Calculated properties

According to rev-vdW-DF2, NaTaI6 (C2/m, monoclinic) (+1% (010) biaxial strain) has a computed band gap of 0.8 eV.

At the rVV10 level, TaS2 (R3m) (at 6 GPa) shows a mean atomic volume of 18 Å3/atom. In experiments on TaS2 (Fmm2) at ambient pressure, the volume is 35.06 Å³/atom (diffraction).

According to GAM, FeRh2Al (P4/mmm) (spins parallel) has a magnetization M of 1.1 μB/atom.

According to MACE-MPA-0 (machine-learned potential), VCoFe (P4/nmm, tetragonal) has a G_VRH of 61.01 GPa, a Hill Young's modulus EH of 165.3 GPa, an elastic stiffness c11 of 224.9 GPa, an elastic stiffness c12 of 185.5 GPa, an elastic stiffness c13 of 156.2 GPa and an elastic stiffness c33 of 259.0 GPa.

At the hybrid DFT (HSE06) level, MoPd7 (I4/mmm, tetragonal) (-0.75% (100) biaxial strain) shows a computed band gap of 0.0 eV.

At the DFT (PBEsol) level, RuMo5Cu2 (P-6m2, hexagonal) shows a mean atomic volume of 14 Å3/atom.

According to rVV10, perfluoronaphthalene (C10F8) (uniaxial [010] strain of +0.8%) has an energy difference ΔE with respect to the unstrained lattice of 0.007 meV/atom and a σ_uniaxial (tensile > 0) of 0.074 GPa.

According to rev-vdW-DF2, Mo2Re2SSe7 (Cm, monoclinic) (uniaxial [001] strain of -0.8%) has a computed band gap of 0.0 eV.

According to DFT (r2SCAN), CdTiSeO6 (P-31c, trigonal) (constrained to the CdTiTeO6 lattice) has a mean nearest-neighbor separation of 1.909 Å and a mean bond length between the Se site and its 6 nearest neighbours of 1.827 Å.

At the MACE-MPA-0 (machine-learned potential) level, K6O2ClBr (Cmmm, orthorhombic) shows a lowest ω_opt(Γ) (< 0 if imaginary) of 13.97 cm^-1.

At the DFT-LDA level, CaYSe2 (R-3m, rhombohedral) (+4.5% biaxial (0001) strain at constant perpendicular cell length) shows a near-Fermi-level density of states (DOS, window half-width ≈ 0.2 eV) of 0.412 states/eV per atom, a mean Fermi speed of 5.784 10⁵ m/s, an energy difference ΔE with respect to the unstrained lattice of 43.66 meV/atom and a mean in-plane stress (negative in compression) of 6.149 GPa.

According to PET-OMAD-S (machine-learned potential), ordered Ba0.5Ca0.5Te (P4/mmm, tetragonal) (constrained to the BaSrTe2 lattice) has a B0 of 26 GPa.

At the PET-OMat-S (machine-learned potential) level, NbNi5 (C2/m) shows a B0 of 197 GPa.

At the SCAN+rVV10 level, RbReF6 (Fm-3m, cubic) shows a mean atomic volume of 25 Å3/atom.

According to DFT (r2SCAN), ordered In0.375Ga0.625As (R3m, rhombohedral) (under 2 GPa pressure) has a mean atomic volume of 24 Å3/atom.

At the r²SCAN+D3(BJ) level, ordered AlP0.6As0.4 (C2, monoclinic) shows a hole effective mass mh* harmonically averaged over directions of 0.329 mₑ.

According to HSE06+D3, Mg2CdSn3O6 (Cm, monoclinic) has a computed band gap of 2.5 eV.

According to vdW-DF2, P2O3 (R3m) has a mean atomic volume of 18 Å3/atom. In experiments on P2O3 (P21/m), the volume is 16.60 Å³/atom (diffraction).

At the PET-OMat-S (machine-learned potential) level, Mg4Ti4FeRu3Ni4 (P-43m, cubic) shows a G_VRH of 66.61 GPa, a Hill Young's modulus EH of 172.4 GPa, an elastic stiffness c11 of 214.8 GPa, an elastic stiffness c12 of 102.2 GPa, an elastic stiffness c44 of 74.51 GPa and a ν (Hill average) of 0.294.

According to DFT-LDA, VMo3B4 (Cmc21) (Cmc21 order with 40% unlike pairs) has a near-Fermi-level density of states (DOS, window half-width ≈ 0.4 eV) of 0.528 states/eV per atom.

According to PET-OMat-S (machine-learned potential), WNb10 (C2/m) (remark: without LO-TO splitting) has a highest Γ-point phonon frequency of 210 cm^-1.

At the DFT (r2SCAN) level, Cs2Ca2PAs (Pmma, orthorhombic) shows an energy relative to the P4mm ordering of -0.827 meV/atom.

According to DFT (PBEsol), LuPd5Al2 (I4/mmm) (on the lattice of NpPd5Al2) has a near-Fermi-level density of states (DOS, window half-width ≈ 0.2 eV) of 0.271 states/eV per atom.

At the DFT (PBEsol) level, SrTl2MoWO8 (R3m, rhombohedral) shows a ΔEf of -2.1 eV atom⁻¹.

According to DFT (r2SCAN), HfTa2SiC4 (P3m1) has a mean atomic volume of 14 Å3/atom.

At the DFT-LDA level, cubic yttrium(III) oxide shows a computed lowest direct band-gap energy E_dir of 4.032 eV. Measurements on it find a band gap of 5.6 eV (approximate).

According to hybrid DFT (HSE06), Ti2Nb4Mo8AlAg (C2/m, monoclinic) (uniaxial [100] strain of +0.8%) has a near-Fermi-level density of states (DOS, window half-width ≈ 0.4 eV) of 0.742 states/eV per atom, an energy difference ΔE with respect to the unstrained lattice of 0.766 meV/atom and a σ_uniaxial (tensile > 0) of 1.781 GPa.

According to DFT (PBEsol), Cs2SnCl2At2 (I4/mmm) (at 2 GPa) has a hole effective mass mh* harmonically averaged over directions of 0.178 mₑ.

At the DFT (r2SCAN) level, CrCoCuSn (P4/nmm, tetragonal) (remark: doubtful: it includes the strain energy of another functional's geometry) shows a ΔEf of 0.1 eV atom⁻¹.

At the DFT (r2SCAN) level, Co6PtNi (C2/m, monoclinic) (remark: doubtful: it includes the strain energy of another functional's geometry) shows a ΔEf of 0.0 eV atom⁻¹.

At the PET-OMat-S (machine-learned potential) level, CoRh3P4S4 (R3) (remark: without LO-TO splitting) shows a highest Γ-point phonon frequency of 453 cm^-1.

At the r²SCAN+rVV10 level, rock-salt LaS (Fm-3m) (remark: doubtful) shows a mean Fermi speed of 7.308 10⁵ m/s.